Computed values

GAM predicts that Hf1 Mo1 Ni1 Si2 in I4̄m2 has an atomic volume of 14.4 A^3/atom.
mBEEF gives Fe2 Ge1 Ta1 in Fm3̄m an atomic volume of 12.5 A^3/atom.
r2SCAN+D3(BJ) predicts that Cl5 Cs2 Nb1 O1 in I4mm has an atomic volume of 29.3 A^3/atom.
BLYP+U predicts that chalcopyrite ZnSnN2 in I-42d (at 5 GPa) has an atomic volume of 13.7 A^3/atom.
MS-B86bl predicts that Mn1 P2 V3 in I4mm has an atomic volume of 12.8 A^3/atom.
DFT-LDA predicts that Ag1 Au1 Cu1 Zn1 in Pmmm has an atomic volume of 14.0 A^3/atom.
SOGGA predicts that As1 Nb1 P1 Ta1 in Pc ((010) in-plane biaxial strain of +1%) has an atomic volume of 16.4 A^3/atom.
r2SCAN meta-GGA gives Pb4 S1 Te3 in C2/m an atomic volume of 32.6 A^3/atom.
HSE06+D3(BJ) gives Ge2SSe3 in Cm (-3.6% biaxial strain in the (001) plane) an atomic volume of 25.2 A^3/atom.
DFT-LDA gives FeGe2 in I4/mcm an atomic volume of 13.4 A^3/atom.
SOGGA predicts that Al4 Cu3 Ni1 in P4/mmm has an atomic volume of 12.5 A^3/atom.
PET-OMat-S+D3(BJ) (machine-learned potential) gives BaCaO2 in Pmma an atomic volume of 17.8 A^3/atom.
r2SCAN meta-GGA predicts that Au1 In1 Sc2 in P4/mmm (at p = 1 GPa) has an atomic volume of 20.7 A^3/atom.
PET-OMat-S (machine-learned potential) gives Heusler TiNi₂Ga an atomic volume of 12.7 A^3/atom. Experimentally, it has a volume of 12.71 Å³/atom (diffraction).
TM predicts that Ac1 Rb2 S1 Te3 Y1 in Pm has an atomic volume of 37.1 A^3/atom.
HSE06 hybrid DFT gives Ti3RuZn4 in P4/mmm an atomic volume of 15.2 A^3/atom.
optB88-vdW gives Ag1 S1 Se1 Y1 in R3̄m an atomic volume of 23.6 A^3/atom.
r2SCAN meta-GGA predicts that F6 Mg1 Ti1 in Fm3̄m has an atomic volume of 14.2 A^3/atom.
DFT (PBEsol) gives Hg1 Na2 O2 in I4/mmm (-1% uniaxial deformation along [100]) an atomic volume of 15.3 A^3/atom. Measurements on unstrained Hg1 Na2 O2 (I4/mmm) find a volume of 15.49 Å³/atom (diffraction).
r2SCAN meta-GGA gives O7 P2 Te2 in C2/m an atomic volume of 15.5 A^3/atom.
r2SCAN meta-GGA predicts that Al2SeSTe in Cc has an atomic volume of 27.3 A^3/atom.
MACE-MPA-0 (machine-learned potential) predicts that Ag3 Ni1 in Pm3̄m has an atomic volume of 16.3 A^3/atom.
vdW-DF2 predicts that RhNi in P4/mmm has an atomic volume of 13.7 A^3/atom.
PET-OMat-S (machine-learned potential) predicts that Ge1 Pt1 Si1 in Imm2 has an atomic volume of 16.7 A^3/atom.